First-principles data

tetragonal CoIn$_2$Cu [P4/mmm, #123] by DFT (LDA) (remark: not the ground state; doubtful: it includes the strain energy of another functional's geometry) => heat of formation 0.09 eV atom⁻¹
monoclinic Cs$_2$KInCl$_4$ [P2/m, #10] by HLE16 => calculated band-gap energy 4.75 eV
tetragonal BaAuSn$_3$ [I4mm, #107] by DFT-HSE06 (remark: without LO-TO splitting) => highest Γ-point phonon frequency 168 cm⁻¹
tetragonal AuSbO$_4$ [I$\bar{4}$, #82] by HLE16 => average ε$_∞$ 4.759, n$_{avg}$ (long-wavelength limit, mean over directions) 2.181
PdNiCuIn [I-4m2] by DFT-HSE06 => calculated band-gap energy 0.00 eV
tetragonal SnCd$_4$Se$_5$ [I$\bar{4}$, #82] by SG4 => volume per atom 29.9 A^3/atom
triclinic Ag$_2$Zn$_2$AlGaS$_6$ [P1, #1] by DFT-HSE06 => heat of formation -0.82 eV atom⁻¹
zinc-blende ZnSe [F-43m], -3% uniaxial strain along [001] by DFT-r2SCAN (remark: without LO-TO splitting) => highest Γ-point phonon frequency 208 cm⁻¹; vs observed: unstrained ZnSe (zinc blende, F-43m): highest zone-centre phonon = 205 cm⁻¹ (powder, 300 K, Raman scattering)
monoclinic CsCuAlF$_6$ [C2, #5] by PBEsol+D3 (remark: doubtful: it includes the strain energy of another functional's geometry) => heat of formation -2.71 eV atom⁻¹
CdZn3Se4 [Amm2] by AM05 => volume per atom 25.3 A^3/atom
RbCsMgBrCl3 [I4mm], +1% biaxial strain in the (001) plane by DFT-r2SCAN => lowest zone-centre optic mode frequency (negative when imaginary) 48.17 cm⁻¹
trigonal Ga$_4$NP$_2$Sb [P3m1, #156] by HISS => DOS within ~0.2 eV of E$_F$ 0.070 states/eV per atom, Voigt–Reuss–Hill shear modulus 43.10 GPa, isotropic Young's modulus in the Voigt–Reuss–Hill (VRH) scheme 111.8 GPa, elastic tensor component C$_{11}$ 139.4 GPa, elastic tensor component C$_{12}$ 75.81 GPa, elastic tensor component C$_{13}$ 47.62 GPa
tetragonal K$_2$TeBr$_4$I$_2$ [I4/m, #87] by DFT-PBEsol (remark: without LO-TO splitting) => highest Γ-point phonon frequency 182 cm⁻¹
rhombohedral CdPbS$_2$ [R3m, #160] by DFT-PBEsol => volume per atom 28.9 A^3/atom
rhombohedral CdIn$_2$GeO$_6$ [R3, #146] by MACE-MPA-0 (machine-learned potential) => elastic tensor component C$_{44}$ 46.81 GPa, VRH Poisson's ratio 0.329, v$_L$ (polycrystal) 5.672 km s⁻¹, isotropic aggregate V$_S$ 2.864 km s⁻¹, θ$_D$ from the mean sound velocity 412.2 K
cubic Rh$_2$CuGa [Fm$\bar{3}$m, #225] by PET-OMAD-S (machine-learned potential) => v$_L$ (polycrystal) 5.279 km s⁻¹, isotropic aggregate V$_S$ 2.685 km s⁻¹, θ$_D$ from the mean sound velocity 382.1 K
β-beryllia by r2SCAN+D3(BJ)-ATM => static k value 6.7; vs observed: BeO (P63mc): static permittivity = 6.6 (at 10 GHz)
orthorhombic GaAl$_2$N$_3$ [Imm2, #44] by DD-r2SCANH => calculated minimum vertical band gap 5.320 eV; vs observed: GaAl2N3 (alloy, P63mc): band gap = 4.87 eV (film, optical transmittance and reflectance)
monoclinic LaRuCo$_2$ [C2/m, #12] by HSE12 (remark: doubtful) => volume per atom 19.8 A^3/atom
L12 titanium trialuminide by HISS+SOC => volume per atom 15.3 A^3/atom
monoclinic strontium tetrasulfide [C2/c, #15] by DFT (LDA) => DOS within ~0.2 eV of E$_F$ 0.495 states/eV per atom
rhombohedral Ag$_2$Ni$_3$In [R$\bar{3}$m, #166] by r2SCAN+rVV10 => volume per atom 14.4 A^3/atom
tetragonal La$_2$Ga$_2$AlAs$_5$ [I$\bar{4}$m2, #119] by DFT-PBEsol => heat of formation -0.43 eV atom⁻¹
KBrF2 [P63/mmc], on the lattice of RbBrF2 by DFT-r2SCAN => static k value 6.6
rhombohedral NiCoS$_2$ [R$\bar{3}$m, #166] by PBEsol+SOC => net magnetic moment μ 0.17 μB per atom
YRhPt [Imma], on the lattice of LaRhPt by DFT-r2SCAN => DOS within ~0.2 eV of E$_F$ 0.850 states/eV per atom, intraband plasma frequency ω$_p$ (isotropic average) 4.071 eV, orientation-averaged ρλ product 12.08 10⁻¹⁶ Ω m²
hexagonal WMo$_2$Se$_2$Te$_4$ [P$\bar{6}$m2, #187], ε$_{biax}$ = -1.5% in the (0001) plane by r2SCAN+rVV10 => lattice parameter a 3.399 Å, c-axis lattice parameter 21.67 Å, ρ 7.996 g/cc, average nearest-neighbor distance 2.649 Å, minimum first-shell coordination distance d$_{min}$ of W 2.552 Å, longest W bond length in the first coordination shell 2.552 Å
PbZn2HgS4 [I-42m] by DFT-PBEsol => m$_h$* (harmonic average over directions) 0.993 m_0, frequency of the highest optical mode at Γ in the computed cell 290.8 cm⁻¹
monoclinic CdSnGeZnO$_4$ [Pm, #6], sheared by +3% between the [010] and [001] axes by DFT-r2SCAN => E$_{strain}$ 0.836 meV atom⁻¹, shear stress 0.613 GPa
cubic Ca$_6$SnPbNF [F$\bar{4}$3m, #216] by DFT-PBEsol => volume per atom 23.0 A^3/atom
TaMoW8 [P-1] by DFT-PBEsol => compression modulus 308 GPa
orthorhombic SrCaCuGa [Amm2, #38] by HISS => DOS within ~0.2 eV of E$_F$ 0.611 states/eV per atom, Fermi velocity averaged over the Fermi surface 5.122 10⁵ m/s